Computed values

TiBi2, (101) slab, about 9 Å thick, with Pb for the outermost Bi by DFT (PBEsol) -> density of states within about 0.2 eV of the Fermi level 0.856 states/eV per atom
SrO6Cl2 in Fdd2, No. 43, Br atom occupying a Cl lattice site, 1 in 8 by DFT (PBEsol) -> substitution energy 0.36 eV
ScGeSe in P4/nmm by DFT (PBEsol) -> formation energy -1.14 eV/atom
Cs2NpBr6 in Fm-3m, (111) surface, 12.7 Å film by DFT (PBEsol) (remark: doubtful) -> work function 4.76 eV
NaHfZr2O6 in Cm, No. 8 by DFT (PBEsol) (remark: doubtful: the cell and its end members may not have kept one structure) -> energy of mixing from NaZr3O6 and NaHf3O6 in the Cm structure -8.702 meV/atom
As3Se4 in R-3m, No. 166 by rVV10 -> lowest optical phonon at the zone centre (negative if imaginary) -42.65 cm⁻¹
AgBSe2 in I-42d, (110) surface, 10.0 Å film by vdW-DF-C09 -> electron affinity 3.68 eV
Hf2Ir6B in Fm-3m, No. 225 by DFT (LDA) -> density of states within about 0.4 eV of the Fermi level 0.378 states/eV per atom
Cs4AuHCl2 in P2/m, No. 10, Te atom occupying a Cl lattice site (site 1 of 2), 1 in 8 by hybrid DFT (HSE06) -> substitution energy 3.12 eV
Ba2CaAg2S4 in C2/m, neutral Ca vacancy, 36-atom cell by hybrid DFT (HSE06) -> theoretical widest gap near the Fermi level 2.485 eV, theoretical gap between filled and empty levels 0.000 eV
La2Ir4Sn3Sb in P-4m2, No. 115 by DFT (PBEsol) -> density of states within about 0.4 eV of the Fermi level 0.514 states/eV per atom
(11-20) UPt2Sn surface in P63/mmc, No. 194, 10.3 Å film by DFT (LDA) -> density of states within about 0.2 eV of the Fermi level 2.036 states/eV per atom, spin polarisation near the Fermi level 53.64 %, largest spin moment on one atom 1.889 μB
Ba2CaRuO6 in I4/m, No. 87, neutral vacant Ba site, 30-atom cell by DFT (r2SCAN) (remark: not the ground state) -> density of states within about 0.4 eV of the Fermi level 0.378 states/eV per atom, spin polarisation near the Fermi level 85.62 %, net spin moment of the cell 3.999 μB, largest spin moment on one atom 1.150 μB
(001) perovskite YScO3 surface, 8.1 Å film by TM -> ionization potential 5.86 eV
zinc-blende CdTe in F-43m, Gd substituting for Cd, 1 in 16 by PET-OMat-S+D3(BJ) (machine-learned potential) -> substitution energy -1.36 eV
Ge3Si3N8 in P-6, neutral F interstitial, 28-atom cell by DFT (r2SCAN) (remark: doubtful: a missing or small moment may come from starting with too little spin, or none) -> largest shift of a host atom 0.400 Å
GeSeTe in Pmm2, No. 25 by vdW-DF3-opt2 (remark: doubtful: it includes the strain energy of another functional's geometry) -> formation energy -0.05 eV/atom
Sn2Te2Se in R-3m, No. 166 by hybrid DFT (HSE06) -> density of states within about 0.2 eV of the Fermi level 0.369 states/eV per atom
Ag2TeI4 in I4/m, (100) surface, 4.0 Å film by hybrid DFT (HSE06) -> theoretical band gap 0.00 eV
CrFeAs in P-62m, No. 189 by hybrid DFT (HSE06) (remark: not the ground state) -> density of states within about 0.4 eV of the Fermi level 0.242 states/eV per atom, spin polarisation near the Fermi level -18.06 %, largest spin moment on one atom 3.177 μB [experimental value: ordered moment 0.89 μB (single crystal, for Cr, 2.5 K, single-crystal neutron diffraction)]
Bi3ScO6 in R-3, No. 148 by DFT (r2SCAN) -> density 7.950 g/cm³, mean distance to the nearest neighbour 2.133 Å, lattice constant a 10.20 Å, lattice constant c 10.69 Å, mean distance from Bi to its 6 nearest neighbours 2.438 Å
WTe2, Se atom occupying a Te lattice site in a sheet, 7.14% Se by TPSS (remark: doubtful) -> electron affinity 3.67 eV
ZnGePAs in Cc, (010) surface, 3.9 Å film by r²SCAN+D3(BJ) -> surface energy 0.78 J/m2
TaNiGa, (110) slab, about 12 Å thick by r²SCAN-L -> work function 4.30 eV